Computed values

| crystal | space group | case | method | remark | mean atomic volume [Å³ per atom] | observed |
|---|---|---|---|---|---|---|
| V2InC | P63/mmc | -1.5% uniaxial strain along [1-100] | MACE-MPA-0 (machine-learned potential) | - | 13 | - |
| MnFePtPd5 | Pmmm, No. 47 | - | SevenNet-0 (machine-learned potential) | - | 15 | - |
| rock-salt HfC | Fm-3m | -3% uniaxial strain along [001] | optB88-vdW | - | 12 | - |
| Au2ZnGeS4 | I-42m, No. 121 | 3 GPa | PBE | - | 21 | - |
| rock-salt gallium(III) nitride | Fm-3m, No. 225 | - | GFN1-xTB (tight binding) | - | 11 | GaN (P63mc): volume 11.52 Å³/atom (diffraction) |
| Ta5CN4 | R-3m, No. 166 | 1.5 GPa | PBEsol | - | 11 | - |
| antifluorite rubidium selenide | - | 2 GPa | SCAN | - | 39 | Rb2Se (Fm-3m) at ambient pressure: volume 42.97 Å³/atom (diffraction) |
| Fe5Ni | P-3m1, No. 164 | - | MACE-MPA-0 (machine-learned potential) | - | 12 | - |
| bcc Fe | Im-3m | - | optB88-vdW | - | 11 | volume 11.77 Å³/atom (300 K, diffraction) |
| InAl2NP2 | I-4m2 | - | PBE+D3 | - | 18 | - |
| SrCu2Sb2 | P4/nmm, No. 129 | (001) biaxial strain, ε = -1% | r2SCAN | - | 22 | - |
| quartz (silicon dioxide) | P3_221, No. 154 | (0001) biaxial strain, ε = +2.4% | PBEsol | - | 13 | unstrained SiO2 (P3221): volume 12.54 Å³/atom (diffraction) |
| InGa5N6 | Cm | +2% biaxial strain in the (001) plane | PET-OMat-S (machine-learned potential) | - | 13 | - |
| ordered CuIn0.5Al0.5O2 | C2/m, No. 12 | - | LDA | - | 11 | - |
| silver aluminum disulfide | P3m1, No. 156 | +1% [1-100] uniaxial strain | PET-MAD-S 1.6 (machine-learned potential) | - | 18 | unstrained AgAlS2 (P3m1): volume 18.14 Å³/atom (diffraction) |
| ordered Hf0.25Ti0.25Zr0.5O2 | I-42m, No. 121 | +0.75% [001] uniaxial strain | r2SCAN | - | 11 | - |
| GaB5N3P3 | Amm2, No. 38 | - | PBE+D3(BJ) | - | 13 | - |
| TeMoO6 | P4mm, No. 99 | - | PBE | - | 14 | - |
| ScTaFe4 | P6_3mc, No. 186 | - | PBE | - | 14 | - |
| ordered Si0.5Sn0.5 | Cm, No. 8 | (001) biaxial strain, ε = +1% | PBEsol | - | 21 | - |
| Ni6SbTe2 | I4mm, No. 107 | - | r2SCAN | - | 15 | - |
| WTi3C4 | R-3m | -1% biaxial strain in the (0001) plane | GFN1-xTB (tight binding) | - | 9 | - |
| AgCu2Al | R-3m, No. 166 | - | PET-OMat-S (machine-learned potential) | - | 14 | - |
| BAlAsSb | R3m, No. 160 | - | PBE | - | 21 | - |
| Au6SnSb | Pmm2, No. 25 | - | PBE | - | 20 | - |
| AlB3N4 | Imm2 | at 4 GPa | PBE+D3(BJ) | - | 9 | - |
| CuZr | Cm | -2% biaxial strain in the (010) plane | EAM (force field) | doubtful: it relaxed to a cell whose proportions differ from the given one's by over 8% | 18 | - |
| zinc-blende ZnS | - | - | LAK | - | 20 | volume 19.78 Å³/atom (diffraction) |
| Ti2TaNi2Al11 | P4mm, No. 99 | (100) biaxial strain, ε = +1% | PET-OMat-S (machine-learned potential) | - | 15 | - |
| TiSiN2O | P2_1, No. 4 | (001) biaxial strain, ε = +4.5% | PET-OMat-S (machine-learned potential) | - | 15 | - |
| PtNiGeSi | Pm, No. 6 | (100) biaxial strain, ε = +1% | PBEsol | - | 14 | - |
| cesium silver antimony chloride double perovskite | - | - | PBE | - | 32 | volume 30.32 Å³/atom (213 K, diffraction) |